DFT results

| Compound | Space group | System | Functional | Remark | Result | expt. |
|---|---|---|---|---|---|---|
| alpha-zinc sulfate | - | - | HSE03 | - | calculated smallest direct gap 5.632 eV | - |
| Cs2PbO3 | Cmc2_1 | +1% axial strain in the [001] direction | DFT-PBE | - | lattice constant a 11.60 Å; lattice constant b 7.864 Å; lattice constant c 6.247 Å; density 6.074 g/cm³; mean distance to the nearest neighbour 2.435 Å; shortest distance from O to its first shell of neighbours 2.060 Å | Cs2PbO3 (Cmc21): a = 11.32, b = 7.84, c = 6.05 Å (on the paper's own axes) |
| L12 Pt3Zn | Pm-3m | - | DFT-PBE | - | density of states within about 0.2 eV of the Fermi level 0.976 states/eV per atom | - |
| SnGeSi2O8 | Cmm2 | +1.6% (100) biaxial strain, out-of-plane dimension fixed | SevenNet-l3i5 (machine-learned potential) | - | energy relative to the unstrained cell 9.233 meV/atom; mean in-plane stress, positive in tension 9.391 GPa | - |
| 1T-SnSe2 | P-3m1 | +5.4% shear strain between [1-100] and [0001] | r²SCAN+D3(BJ) | - | calculated smallest direct gap 1.467 eV | unstrained SnSe2 (CdI2 type (C6), P-3m1): smallest direct gap = 1.62 eV (direct transition, optical absorption) |
| rock-salt SiC | Fm-3m | - | r²SCAN+D3(BJ) | doubtful: it includes the strain energy of another functional's geometry | energy relative to the Pmma structure -109.7 meV/atom | - |
| MgZn3O4 | Pm | - | rigid-ion Morse (force field) | - | energy relative to the Pc order 0.241 meV/atom | - |
| HZO | Cmmm | +1.6% axial strain in the [001] direction | DFT-PBEsol | - | volume 12.6 Å³/atom | - |